- Mn5CuGe2 (space group Amm2), -3% uniaxial strain along [010], other dimensions held: MACE-MPA-0 (machine-learned potential) total energy per atom referenced to zero strain 6.156 meV/atom, applied uniaxial stress (σ > 0 for tension) -5.525 GPa
- AgCuAlInS₄ (space group I-4): MACE-MPA-0 (machine-learned potential) heat of formation -0.61 eV/atom
- Ca2FeTaO6 (space group P4/mmm): r²SCAN volume 12.2 A^3/atom
- Co₆Ru (space group C2/m): PBEsol+DMFT largest screened d-shell local moment in the paramagnetic phase 0.826 μB, largest instantaneous d-electron local moment 1.649 μB, mass enhancement m*/m 2.169
- tetragonal CHN, at 3 GPa: PBE0 calculated band gap 8.71 eV
- Y₆N₅F (space group C2/m): r²SCAN volume 14.7 A^3/atom
- Si5GeSn4 (space group R3m): PET-MAD-S 1.6 (machine-learned potential) (remark: without LO-TO splitting) highest phonon wavenumber at q = 0 (without LO–TO splitting) 453 cm-1
- NiCu₆Ge (space group P-6m2): SevenNet-l3i5 (machine-learned potential) volume 12.0 A^3/atom
- Hg₂Mg₆S₇Se (space group P3m1): HSE calculated E_g^dir 2.156 eV, directional harmonic mean hole mass ⟨1/m_h*⟩⁻¹ 0.553 m_0
- Cd₂Be₂SSe₃ (space group P3m1): GGA-PBEsol heat of formation -0.61 eV/atom
- TaCoCu₄ (space group F-43m): GGA-PBEsol electronic density of states near the Fermi level (within about 0.2 eV) 0.413 states/eV per atom
- Au2AgSn4 (space group R-3m): PET-MAD-S 1.6 (machine-learned potential) volume 24.1 A^3/atom
- Cu2Ge (space group Pnma): TM (remark: doubtful: it includes the strain energy of another functional's geometry) heat of formation -0.01 eV/atom
- Ca₂ZrO₄ (space group I4/mmm): GGA-PBEsol volume 14.2 A^3/atom
- Nb₂Cu₃Al (space group P6₃/mmc): MACE-MPA-0 (machine-learned potential) (remark: without LO-TO splitting) highest phonon wavenumber at q = 0 (without LO–TO splitting) 367 cm-1
- wurtzite mercury sulfide: r²SCAN bulk modulus B 58 GPa [measured: HgS (cinnabar, P3121): bulk modulus = 19.4 GPa (powder, compressibility data)]
- YScGa6 (space group P4/mmm): r²SCAN heat of formation -0.53 eV/atom
- Sr₂Cu₂SnGe₃ (space group Amm2): optB88-vdW heat of formation -0.40 eV/atom
- γ-indium monoselenide, +2.4% biaxial strain in the (10-10) plane: HSE06+D3 volume 31.3 A^3/atom
- carbon diselenide (space group P4₂/mnm), at 2 GPa: rVV10 volume 25.2 A^3/atom
- VSn₂S₄Se₂ (space group Cm), spins ferromagnetic: GAM (remark: doubtful: it includes the strain energy of another functional's geometry) heat of formation -0.20 eV/atom
- Ag2GeS2Te (space group Imm2), +3% shear strain between [001] and [100]: r²SCAN calculated E_g^dir 0.396 eV
- CaAgAs₂ (space group P4/nmm): vdW-DF-cx calculated band gap 0.00 eV
- CsK2InBr4 (space group I4/mmm), at 1 GPa: r2SCAN-L effective mass of electrons 0.50 m_0